BP (boron monophosphide) in No. 194; vdW-DF3-opt1; cell volume per atom 17.3 Å3/atom; vs observed: BP (F-43m): volume = 11.68 Å³/atom (diffraction)